With SCAN, we obtain for substitutional S on the N site (S_N) in trigonal Ga₂NP [P3m1] (under -2% of biaxial strain in the (0001) plane, 25% S) a D(E) averaged from about 0.4 eV below to about 0.4 eV above E_F of 0.114 states/eV per atom.
Calculations on rhombohedral zinc silicon nitride(112̄0) surface [R3m] (9.2 Å film) with PBE0@PBE yield a calculated E_g^dir of 3.175 eV.
Calculations on substitutional Pb on the Ga site (Pb_Ga) (9-fold site) in hexagonal Ti₅Ga₄ [P6₃/mcm] (1 in 16) with r2SCAN yield a D(E) averaged from about 0.4 eV below to about 0.4 eV above E_F of 0.925 states/eV per atom.
Calculations on D022 zirconium trialuminide(100) surface (5.9 Å film) with PBE yield a D(E) averaged from about 0.2 eV below to about 0.2 eV above E_F of 0.684 states/eV per atom.
Calculations on trigonal InGaN₂ [P3m1] with PBEsol yield a ΔE_f of -0.25 eV atom⁻¹.
Calculations on beta-germanium(IV) nitride(0001) surface (6.2 Å film) with LDA yield a surface formation energy of 2.35 J/m².
With MACE-MPA-0 (machine-learned potential), we obtain for trigonal Mo₂WO₉ [P3̄m1] (remark: doubtful: the cell and its end members may not have kept one structure) a ΔE_mix vs. Pm3̄m WO₃ and Pm3̄m MoO₃ of 0.260 meV per atom.
With PBEsol, we obtain for a neutral N interstitial (Nᵢ) in hexagonal YbC₆ [P6₃/mmc] (56-atom cell) a maximum host-atom displacement of 0.388 Å.
With PBE, we obtain for the (100) surface of Pt2Si [I4/mmm] (7.9 Å film) (remark: doubtful: it includes the strain energy of another functional's geometry) a surface formation energy of 1.51 J/m².
With PBEsol, we obtain for substitutional Al on the Hf site (Al_Hf) in tetragonal HfAu₂ [I4/mmm] (1 in 9) a lattice parameter a of 3.515 Å, a lattice constant c of 8.609 Å, a mean distance between the dopant and its 10 nearest neighbours of 2.853 Å and a relative change in volume per atom of -0.700 %.
Calculations on the (100) surface of Fe2As [P4/nmm] (8.9 Å film) with MACE-MPA-0 (machine-learned potential) yield a surface formation energy of 1.15 J/m².
Calculations on Co2Ni3Si10 [Immm] with SCAN (remark: doubtful: it includes the strain energy of another functional's geometry) yield a ΔE_f of -0.43 eV atom⁻¹.
With PBEsol, we obtain for orthorhombic Fe₂PtPd(110) surface [Pmmm] (8.7 Å film) a ⟨d_NN⟩ of 2.596 Å, a vertical distance between the film's topmost and bottommost nuclei of 6.512 Å and a shortest interatomic distance d_min of 2.586 Å.
Calculations on the neutral Cd self-interstitial (Cdᵢ) in monoclinic CdBiO₂Br [P2₁/m] (30-atom cell) with HSE06 (remark: doubtful) yield a calculated largest E_g near the Fermi energy of 1.711 eV. Experiment gives CdBiO2Br (alloy, I4/mmm) a band gap of 2.76 eV (nanostructure, diffuse reflectance).
Calculations on GaAl5P4Sb2 [Cm] with r2SCAN yield a lattice parameter a of 20.89 Å, a b-axis lattice constant of 4.019 Å, a lattice constant c of 6.629 Å and a lattice angle β of the conventional cell of 90.00 °.
With PBE, we obtain for orthorhombic In₃AlGa₂P₂As₄ [C222] a V/N of 25.5 A^3/atom.